Computed values

At the DFT-HSE06 level, a mercury substitutional on gallium in Mg2GaPN4 (Pmn21) (1 out of 4) (remark: doubtful: the cell isn't fully relaxed) shows a calculated widest gap near the Fermi level of 2.295 eV, a calculated gap between filled and empty levels of 0.957 eV, a net spin moment of the cell of 1 μB and a largest spin moment on one atom of 0.442 μB.
According to DFT-r2SCAN, TiRuFeGe (F-43m) has a hole mass (harmonic mean over directions) of 0.256 m_e.
At the r2SCAN+rVV10 level, an osmium substitutional on iron in ScMnFe4 (F-43m) (1 out of 16) shows a density of states within about 0.4 eV of the Fermi level of 0.970 states/eV per atom, a spin polarisation near the Fermi level of -35.35 %, a net spin moment of the cell of 45.91 μB and a largest spin moment on one atom of 3.748 μB.
At the PET-MAD-S 1.6 (machine-learned potential) level, Ag2ZnAsS4 (I-4) shows a bulk modulus of 57 GPa.
According to DFT-r2SCAN, Ba2Ir2SO3 (Pm) has a density of states within about 0.4 eV of the Fermi level of 0.345 states/eV per atom.
At the r2SCAN+SOC level, a neutral tin-on-lead antisite defect (site 2 of 2) in Pb2CdSnTe4 (P4mm) (32-site supercell, all Δμ = 0 relative to the elemental phases) (remark: doubtful: it includes the strain energy of another functional's geometry) shows a formation energy of 0.29 eV.
At the DFT-PBEsol level, Na2Ba2UO2S4 (P-1) shows a calculated widest gap near the Fermi level of 1.304 eV and a calculated gap between filled and empty levels of 1.304 eV.
According to r2SCAN+D3(BJ), a 2D sheet of ThOI2 (R3m) (number of layers: 1) has a mean distance to the nearest neighbour of 2.829 Å, a height between the outermost atoms of 4.746 Å and a lattice constant a of 4.037 Å.
At the DFT-r2SCAN level, the neutral indium vacancy (site 2 of 2) in MnIn2HfO6 (R3) (40-site supercell, all Δμ = 0 relative to the elemental phases) (remark: doubtful) shows a formation energy of 3.48 eV.
According to LC-ωPBE, HfTiZr2S8 (C2) (remark: doubtful: it includes the strain energy of another functional's geometry) has an energy of mixing from HfZrS4 and TiZrS4 in the C2/c structure of 6.160 meV/atom.
Measurements on undoped MgWO4 (P2/c) find a band gap of 4.95 eV (77 K, excitation threshold of thermally stimulated luminescence). At the PBE0 level, Rh substituting for Mg in wolframite-type MgWO4 (P2/c) (1 in 4) (remark: doubtful: the run may have ended in a false, metastable or unconverged electronic or spin state) shows a calculated widest gap near the Fermi level of 1.189 eV, a calculated gap between filled and empty levels of 0.000 eV and a largest spin moment on one atom of 0.677 μB.
According to DFT-HSE06, La4Ag3Cu (P4/mmm) (remark: doubtful: it includes the strain energy of another functional's geometry) has a formation energy of -0.24 eV per atom.
According to r2SCAN+rVV10, a neutral magnesium-on-scandium antisite defect (site 1 of 2) in Mg3Sc6O (R-3m) (supercell of 40 atoms) has a density of states within about 0.4 eV of the Fermi level of 1.194 states/eV per atom.
At the DFT-HSE06 level, a film with its surfaces parallel to the (11-20) planes of ruthenium monoboride (ca. 7 Å thick, outermost ruthenium exchanged for iron) shows a net magnetic moment of 0.38 μB per atom.
At the DFT-PBEsol level, CsRbAs3 (Fmmm) shows a volume of 36.8 Å³ per atom.
At the HSE03 level, MgLaCu2 (P63/mmc) shows a calculated band gap of 0.00 eV.
According to DFT-r2SCAN, a bismuth substitutional on silicon in AgCuCdSiTe4 (I-4) (1 out of 5) has a net spin moment of the cell of 1 μB and a largest spin moment on one atom of 0.092 μB.
According to TASK, a (001) slab of Li4SeO5 (C2/c) (7.8 Å thick layer) has an ionization potential of 5.57 eV.
At the AM05 level, Ta3W3SiGe2 (P-6) shows a density of states within about 0.4 eV of the Fermi level of 0.406 states/eV per atom.
According to SevenNet-l3i5 (machine-learned potential), CaTa2Ru3 (P4/mmm) has an elastic constant C44 of 30.35 GPa, a Poisson's ratio (Hill average) of 0.360, a longitudinal speed of sound in a polycrystal of 4.147 km/s, a transverse speed of sound in a polycrystal of 1.939 km/s and an elastic Debye temperature of 250.8 K.
At the MS1 level, an iron substitutional on lead in scrutinyite (plumbic oxide) (6.25% Fe doping) (remark: doubtful: the moment doesn't fit the electron count, so bands are partly filled on this k-mesh) shows a net spin moment of the cell of 2.973 μB and a largest spin moment on one atom of 2.136 μB.
At the DFT-PBEsol level, CaYAuAg (F-43m) shows a density of states within about 0.4 eV of the Fermi level of 0.651 states/eV per atom.
According to DFT-PBEsol, In3Bi3Se7S (R3m) has a calculated band gap of 0.00 eV.
According to GAM, a germanium substitutional on gallium in Cu2InGaSe4 (I-42m) (1 out of 4) has a substitution energy of 1.24 eV.
According to HISS, SrCoTeO5 (C2/c) has a largest spin moment on one atom of 2.624 μB.
At the SCAN level, the neutral mercury vacancy (site 1 of 2) in Hg2ZnSe3 (P3m1) (supercell of 24 atoms) (remark: doubtful: the moment doesn't fit the electron count, so bands are partly filled on this k-mesh) shows a net spin moment of the cell of 0.778 μB and a largest spin moment on one atom of 0.098 μB.
According to MGGAC, a (010) slab of Y2IrNi (Amm2) (5.8 Å thick layer) has a work function of 3.74 eV.
According to rVV10, the neutral silver vacancy in RuAg2Zn5 (Fmmm) (supercell of 32 atoms) has a density of states within about 0.4 eV of the Fermi level of 0.355 states/eV per atom.
At the vdW-DF-cx level, a film with its surfaces parallel to the (10-10) planes of MnNi5 (~7 Å thick ({11-20} of the parent hexagonal lattice)) shows a density of states within about 0.2 eV of the Fermi level of 1.643 states/eV per atom, a spin polarisation near the Fermi level of -49.57 % and a largest spin moment on one atom of 3.107 μB.
According to HSE03, Ni2Al5 (C2/c) has a calculated band gap of 0.00 eV.
According to DFT-r2SCAN, In substituting for Ge (site 1 of 3) in La2Cu3MnGe4 (C222) (1 in 12) has a density of states within about 0.4 eV of the Fermi level of 0.305 states/eV per atom, a spin polarisation near the Fermi level of 15.22 % and a largest spin moment on one atom of 3.969 μB.
According to rev-vdW-DF2, HfSc2Pt2Ag3 (Amm2) has a density of states within about 0.4 eV of the Fermi level of 0.586 states/eV per atom.